First-principles data

r²SCAN+rVV10 run on Ca3La2Sb4 (P-3m1) finished: atomic volume = 36.8 Å^3/atom
PBE run on chalcopyrite copper gallium diselenide finished: atomic volume = 22.6 Å^3/atom [expt.: volume 21.76 Å³/atom (293 K, diffraction)]
r²SCAN run on Sr2CuFeO3Se (P4/nmm) finished: atomic volume = 15.4 Å^3/atom
r²SCAN run on Cr3IrO6F2 (Cmmm) finished: atomic volume = 10.2 Å^3/atom